First-principles data

At the PBEsol+D3(BJ) level, AlGa6InN8 (space group Cm) (+3% uniaxial strain along [100]) shows a mean electron effective mass of 0.15 electron masses.
At the DFT (r2SCAN) level, 4H-silicon carbide (space group P63mc) (-0.8% biaxial strain in the (0001) plane) shows a volume of 10.2 Å³ per atom. In the lab, unstrained SiC (R3m) shows a volume of 10.35 Å³/atom (diffraction).
At the revPBE level, CaGaGeH (space group P3m1) (-1% biaxial strain in the (0001) plane) (remark: doubtful) shows a mean electron effective mass of 0.28 electron masses.
At the DFT-PBE level, Co8IrTa2Al (space group Cm) shows a density of states within about 0.4 eV of the Fermi level of 1.150 states/eV per atom, a spin polarisation near the Fermi level of -51.05 % and a largest spin moment on one atom of 1.213 μB.